* PuSi2 in I41/amd: PBEsol (remark: not the ground state) average volume per atom 18.1 Å³ per atom [observed: volume = 17.99 Å³/atom (diffraction)]
* BaNi₄O₇ in P6₃/m, #176, at the lattice parameters of BaFe₄O₇: r2SCAN (remark: doubtful) magnetic moment 0.33 Bohr magnetons per atom
* Li₂ZnSi in F4̄3m, #216: RPA@r2SCAN formation energy -0.27 eV/atom
* Ag2CdSiSeTe3 in Aem2, Cm order with 42% unlike pairs: PBEsol average volume per atom 29.1 Å³ per atom
* Au₆PbBi in Pmm2, #25: HSE06 formation energy 0.00 eV/atom
* NbS₂, 2D form, uniaxial strain εyy = -1%, y in-plane and ⊥ shortest lattice vector: r2SCAN average nearest-neighbor distance ⟨dNN⟩ 2.472 Å, vertical height h between the lowest and highest atoms 3.047 Å, minimum first-shell distance around S 2.472 Å, maximum first-shell S–neighbour separation r_max 2.478 Å, lateral strain ε_lat (in-plane) 0.282 %
* VSn₃S₇Se in P3m1, #156, (0001) in-plane biaxial strain of -1%: rVV10 (0001) out-of-plane strain 1.024 %
* MnCdS₂ in P4̄m2, #115, at the lattice parameters of MnCoS₂: rMGGAC calculated band-gap energy 0.00 eV [observed: unstrained Mn0.5Cd0.5S (alloy): optical gap = 2.24 eV (powder, direct-gap plot, (αhν)^2, diffuse reflectance Tauc plot)]
* NbMn₂O₆ in C2/m, #12: rVV10 average nearest-neighbor distance at the 3-coordinate O site 1.983 Å
* CdGeTeO₆ in P3̄1m, #162: MACE-MPA-0 (machine-learned potential) formation energy -1.28 eV/atom
* 1T-HfTe₂ in P3̄m1, #164, uniaxially strained by +0.8% along [112̄0]: r2SCAN+D3(BJ) average volume per atom 30.8 Å³ per atom
* ScCo3B2 in P6/mmm: PBEsol (remark: without LO-TO splitting) highest Γ-point phonon frequency 690 cm⁻¹
* C₁₈H₄Cl₄As₄S₄ in P1̄, #2, at 1 GPa: HSE06+D3(BJ) average volume per atom 14.6 Å³ per atom
* PdNb2Se6 in C2/m, +1.5% biaxial strain in the (100) plane: r2SCAN calculated band-gap energy 0.00 eV
* Cr₃MnSe₈ in R3̄m, #166, -4.5% equibiaxial strain in (0001), other strain components zero: HSE06 largest local magnetic moment (spin contribution) 3.505 μB
* In₂TaNbO₈ in P2, #3: LDA average volume per atom 11.8 Å³ per atom
* CrRuP in Pnma, +2.4% biaxial strain in the (001) plane: HSE06 calculated band-gap energy 0.23 eV
* CuAlTiSe₄ in I4̄, #82: HSE06 calculated Eg (direct) 2.373 eV, median ħω of optical transitions 5.017 eV
* SrScNi₂Ga₂ in P3̄m1, #164: r2SCAN calculated band-gap energy 0.00 eV
* Zn3NbAu4 in P4/mmm: PET-MAD-S 1.6 (machine-learned potential) formation energy -0.20 eV/atom
* HfNb₂MoAs₄ in Pmm2, #25: PET-OMAD-S (machine-learned potential) average volume per atom 17.2 Å³ per atom
* LaPd₂Al₂ in P4/nmm, #129, (001) in-plane biaxial strain of +1.5%: PET-OMAD-S (machine-learned potential) average volume per atom 19.4 Å³ per atom
* In₄AlP₄Sb in Imm2, #44: SevenNet-l3i5 (machine-learned potential) Debye temperature (elastic) 283.2 K
* La₂CuN₃ in Immm, #71, (100) in-plane biaxial strain of +1.2%: PBEsol calculated band-gap energy 0.00 eV